Formula; Space group; Case; Theory; Remark; Result
Sc2NF3; Pn-3m; -; G0W0@r2SCAN; -; "minimum direct G0W0 band gap (r2SCAN starting point) 3.41 eV; minimum direct gap minus fundamental gap from G0W0 on top of r2SCAN 0.00 eV"
Al4SiO4; Cmc21; N on O's site; the study of a defect (r2SCAN, against HSE06's band edges, with one trapped carrier's self-interaction removed); -; formation energy of the defect with the Fermi level at mid-gap, under growth conditions that favour it 1.29 eV
Au2Be; I4/mmm; -; DFT-PBE; -; formation energy from the elements -0.1 eV atom⁻¹
ZnTe:P ([P] = 10^18.82 cm⁻³, growth temperature 1000 °C, anion share 0.55); -; -; VASP (PBEsol); -; "log10 of the free hole concentration p in cm⁻³ 19.11; acceptor energy level 0.0447 eV; log10 of the compensating charge density in cm⁻³ 13.63; supersaturation in energy terms -0.579 eV"
Ti3Nd4O12; R-3; -; DFT (r2SCAN); -; "shear modulus μ 88 GPa; Young modulus 227 GPa"
BiCd2O2(PO4); Cc; -; DFT (r2SCAN); -; formation energy from the elements -1.8 eV atom⁻¹
MoLiO2; C2/m; neutral O vacancy (V_{O}), O-rich chemical potentials; r2SCAN+U; -; formation energy E_f 5.0 eV
Th3LaN5; P3m1; -; DFT (r2SCAN); -; atomic volume 18 Å3/atom
Rb2SiS3; C2/m; substitutional P impurity at the S site (P_{S}); the study of a defect (r2SCAN+rVV10, against HSE06's band edges); -; formation energy of the defect with the Fermi level at mid-gap, under growth conditions that favour it 0.82 eV
Σ5(310) boundary in molybdenum decorated with boron and phosphorus; -; -; VASP (PBEsol); -; "grain boundary energy per unit area -1.14 J m⁻²; embrittling potency of the solute -0.077 eV per solute; grain boundary excess volume per unit area 0.639 Å"
Ni2Y2I; R-3m; -; r2SCAN+rVV10; -; atomic volume 23 Å3/atom
Ca3O2(CN2); P-3m1; -; a hybrid's calculation of manganese's light (HSE06 ΔSCF on r2SCAN+U's structure, scaled to measurement); -; E_em(Mn²⁺) 1.91 eV
ScTlSe2; P6_3/mmc; nonmagnetic calculation; r2SCAN+rVV10; -; computed bandgap 0.9 eV
zinc-doped GaSb with a dopant concentration of 10^20.62 cm⁻³, annealed at 400 °C after growth at 700 °C, an anion share of 0.66 and a hydrogen partial pressure of 10^−1 bar; -; -; HSE (33% exact exchange) defect energies in mass action; -; log10 of the free hole concentration p in cm⁻³ 20.60
Al5Ag5BaK; Amm2; -; DFT (r2SCAN); -; "ρ_calc 5.33 g/cm3; E_hull (compound itself excluded from the hull) 4 meV/atom; cohesive energy E_c 3.13 eV atom⁻¹; electronic DOS g(E_F) 0.34 per eV per atom"
ThSnSb3; P4/nmm; -; hybrid DFT (HSE06); -; computed bandgap 0.0 eV
Sn3Y4; I-43d; -; DFT (r2SCAN); -; "ρ_calc 5.88 g/cm3; E_hull (compound itself excluded from the hull) -2 meV/atom; cohesive energy E_c 4.64 eV atom⁻¹; electronic DOS g(E_F) 0.10 per eV per atom"
GaN: GaN with 1 C, 1 Mg and 1 H added, and 2 Ga removed, in charge state +1, structure fece69; -; -; our DFT code (PBEsol); -; total energy change from the initial state -1.88 eV
scheelite zirconium orthogermanate; -; -; DD-r2SCANH with spin-orbit coupling; -; DD-r²SCANH direct–fundamental gap difference E_g,dir − E_g 0.17 eV
GdLiOSe; R-3m; -; DFT (r2SCAN); -; atomic volume 18 Å3/atom
AlSrSiN3; Cc; -; hybrid DFT (HSE06); -; computed E_g^dir 4.74 eV
dimethylamidogermanium(IV) trichloride at a temperature of 400 °C; -; -; B3LYP-D3(BJ) saddle energies with OrbMol vibrations in transition-state theory; -; base-10 logarithm of the selectivity for oxide 0.15
ordered Sn0.5Ge0.5S; P2_1/m; -; hybrid DFT (HSE06); -; computed bandgap 1.1 eV
SiC: 4H-SiC with 2 Al and 1 C added, and 3 Si removed, in charge state −2, structure f1a69f; -; -; DFT (r2SCAN); -; total energy change from the initial state -0.02 eV
KAc2Te3; P-3m1; -; DFT (r2SCAN); -; formation energy from the elements -1.8 eV atom⁻¹
InSb at −0.3% strain; -; -; DFT-PBEsol; -; ΔE vs. binaries 0.0 meV/atom
PtCd; P4/mmm; -; DFT-PBE; -; atomic volume 18 Å3/atom
SnZnNi3Tb; R3m; -; DFT-PBEsol; -; atomic volume 15 Å3/atom
Al5Ga2Zn2V3; I4/mmm; -; DFT (r2SCAN); the magnetic order is undecided; magnetic moment 0.2 Bohr magnetons per atom
TaTiC2; R-3m; -; DFT (r2SCAN); -; "ρ_calc 9.86 g/cm3; E_hull (compound itself excluded from the hull) 10 meV/atom; cohesive energy E_c 7.86 eV atom⁻¹; electronic DOS g(E_F) 0.28 per eV per atom"
WMgO3; P-1; -; DFT (r2SCAN); -; formation energy from the elements -2.4 eV atom⁻¹
potassium lanthanum sulfide; R-3m; -; hybrid DFT (HSE06); -; computed E_g^dir 3.81 eV